DFT results

HfSSe [P2/m, No. 10], biaxially strained by +1.5% in the (100) plane by PBE+D3(BJ) => volume 23.5 Å³ per atom
CaSrTi$_{2}$O$_{6}$ [Pmm2, No. 25], uniaxial [100] strain of +2.25% by PBE => volume 12.3 Å³ per atom
LiAg$_{2}$H$_{6}$ [P321, No. 150], biaxially strained by +3% in the (10$\bar{1}$0) plane by PBEsol => volume 9.3 Å³ per atom
CsGeI$_{2}$Br [Pmmm, No. 47], uniaxial [100] strain of +2% by PBE => lattice constant a 4.567 Å, lattice constant b 5.519 Å, lattice constant c 8.162 Å, density 4.352 g/cm³, mean distance to the nearest neighbour 3.155 Å, shortest distance from Br to its first shell of neighbours 2.760 Å
HfZrSi2O8 [I-4m2], +1.5% biaxial strain in the (001) plane by LDA => calculated band gap 4.73 eV
AgAlMo2O8 [P2/c, no. 13] by r²SCAN => mean electron effective mass 2.45 electron masses
BaPbTiSnO$_{6}$ [F$\bar{4}$3m, No. 216], uniaxial [001] strain of -1.2% by HSEsol => calculated band gap 4.29 eV
4H-Ge [P6$_{3}$/mmc, No. 194], 8 GPa by PBE+D3(BJ) => enthalpy relative to the diamond structure 11.12 meV/atom
LiTi3O4 [Cmmm], at 5 GPa by LDA => density of states within about 0.2 eV of the Fermi level 0.423 states/eV per atom
tetragonal PbTiO$_{3}$, uniaxial [001] strain of +0.8% by PBE => volume 14.1 Å³ per atom [measured: unstrained PbTiO3 (P4mm): volume = 12.63 Å³/atom (diffraction)]
TiGeO$_{4}$ [P$\bar{4}$2$_{1}$m, No. 113] by AM05 => formation energy -2.38 eV per atom
LaCo$_{3}$B$_{4}$O$_{12}$ [R32, No. 155] by PBEsol (remark: doubtful) => hole mass (harmonic mean over directions) 2.168 m_e